formula; space group; system; functional; cell volume per atom [A^3/atom]; measured
ZnMgSeTe; Pmm2, No. 25; +1.5% biaxial strain in the (001) plane; PBEsol+U; 27.4; -
CaPtGa; Pnma; +1% uniaxial strain along [100]; r2SCAN; 19.9; unstrained CaPtGa (Pnma): volume 20.14 Å³/atom (diffraction)